Q: What does r2SCAN give for Rh4SnAs3 (Imm2)?
A: The volume per atom is 16.5 Å³ per atom.

Task: estimate the r2SCAN result for Al1 Ir2 Mn1 (#123).
Answer: volume per atom 13.7 Å³ per atom

Q: What does r2SCAN+rVV10 give for Cl6 Cs2 Sb1 Tl1 (#225)?
A: The volume per atom is 35.0 Å³ per atom.

Task: estimate the r2SCAN result for boron arsenide (#186).
Answer: volume per atom 13.7 Å³ per atom
Experiment gives BAs (F-43m) a volume of 13.63 Å³/atom (diffraction).

Q: What does r2SCAN give for Mn7 O12 Ta1 (#204)?
A: The volume per atom is 10.0 Å³ per atom.

Task: estimate the r2SCAN result for Ac1 Ga4 (#139).
Answer: volume per atom 21.5 Å³ per atom

Task: estimate the r2SCAN result for Mg3 N4 Re1 (#121).
Answer: volume per atom 13.0 Å³ per atom

Task: estimate the PBE result for WOs2B (Pnma).
Answer: volume per atom 12.6 Å³ per atom

Q: What does r2SCAN give for LiLaGdSbTe2 (Cmcm)?
A: The volume per atom is 29.9 Å³ per atom.

Task: estimate the PBE result for antifluorite magnesium silicide.
Answer: volume per atom 21.5 Å³ per atom
Experiment gives it a volume of 21.22 Å³/atom (diffraction).

Q: What does r2SCAN give for CsPtBr3 (Pm-3m)?
A: The volume per atom is 29.3 Å³ per atom.

Task: estimate the PBE result for cubic perovskite CsEuF3.
Answer: volume per atom 22.7 Å³ per atom